Calculations on Ta2AlC MAX phase [P63/mmc] with r2SCAN (remark: −0.46 eV on another face) yield a r2SCAN-calculated hydrogen adsorption energy ΔE_H of -1.32 eV.
Calculations on the (321) face of TiNb4Mo3 [Im-3m] with r2SCAN yield a surface energy of 2.71 J/m^2.
Calculations on La2O(CN2)2 [C2/c] with r2SCAN yield a formation energy of -1.47 eV/atom.
With r2SCAN, we obtain for BiMgO3 [R3] a calculated density of 7.43 g cm⁻³, a ΔE vs. competing phases of 78 meV per atom and an E_coh of 4.26 eV/atom.
With r2SCAN, we obtain for Y2Ni2Cu15 [R-3m] a formation energy of -0.12 eV/atom.
With r2SCAN, we obtain for Lu7HfNb8C16 [P-1] a shear modulus of 179 GPa and a Young's modulus of 425 GPa.
With r2SCAN, we obtain for Cd2Sn2As3P [C2] a shear modulus of 27 GPa and a Young's modulus of 70 GPa.
Calculations on AgCd2AlS4 [I-42m] with PBEsol yield a calculated density of 4.47 g cm⁻³ and a ΔE vs. competing phases of 1 meV per atom.
With r2SCAN, we obtain for the (131) face of Ca5P8 [C2/m] a surface energy of 0.64 J/m^2.
In experiments on CuSiO3 (R-3), the volume is 15.50 Å³/atom (diffraction). With r2SCAN+U+rVV10, we obtain for black dioptase (copper metasilicate) [R-3] a cell volume per atom of 15.5 Å³/atom.
Calculations on La9Al5Se21 [R3] with PBEsol ΔSCF, scaled to measurement yield an estimated lowest 4f→5d absorption energy of Ce³⁺ of 2.96 eV.
Calculations on ZrPd6Au [P4/mmm] with r2SCAN yield a shear modulus of 55 GPa and a Young's modulus of 149 GPa.
With HSE06, as a correction to r2SCAN+rVV10, we obtain for the (010) face of Cd3Te2Se [Cc] an E_vac − E_VBM (HSE06) of 5.80 eV and an EA (HSE06) of 4.25 eV.
Calculations on Cs3Mo15Te17 [P63/m] with r2SCAN yield a bulk modulus B0 of 29 GPa.
With r2SCAN, we obtain for WSb2O6 [P-1] a formation energy of -1.83 eV/atom.
Calculations on the (101) surface of CdGaAlTe4 [I-4] with r2SCAN+rVV10 yield a surface energy of 0.47 J/m^2.
Calculations on Mg15ZnSn16As16P16 [C2] with HSEsol yield a theoretical VBM–CBM gap of 1.69 eV.
Calculations on the (110) face of VIr3 [Pm-3m] with PBEsol yield a WF of 4.76 eV.
With PBEsol, we obtain for TaNb2W2 [Cmcm] a magnetic moment per atom of 0.00 μ_B/atom.
With r2SCAN, we obtain for the (114) face of scheelite-type bismuth arsenate a surface energy of 0.64 J/m^2.
With the study of a molecule's splitting in DFT (r2SCAN, on a path from the gas that only a learned potential relaxed), we obtain for the (10-10) face of Sc6FeAs2 [P-62m] (remark: on (10−10)) an Ea(H2(g) dissociative adsorption, r2SCAN) of 0 eV.
With r2SCAN, we obtain for F in an interstitial position in Pt7Ag3 [Amm2] a F binding energy (one added atom) of -0.67 eV, a relaxation volume of one F interstitial of 17.3 Å^3 and a M_tot(host cell + one F atom) − M_tot(host cell) of 0.00 Bohr magnetons.
With the study of a defect in DD-RSH-CAM (in r2SCAN's lattice), we obtain for a Ni substitutional on Al in BaAlBO4 [Cm] an EC − ED (DD-RSH-CAM) of 6.49 eV.
Calculations on Cu2ZnSnTe3Se [Cm] with r2SCAN+rVV10 yield a cell volume per atom of 26.8 Å³/atom.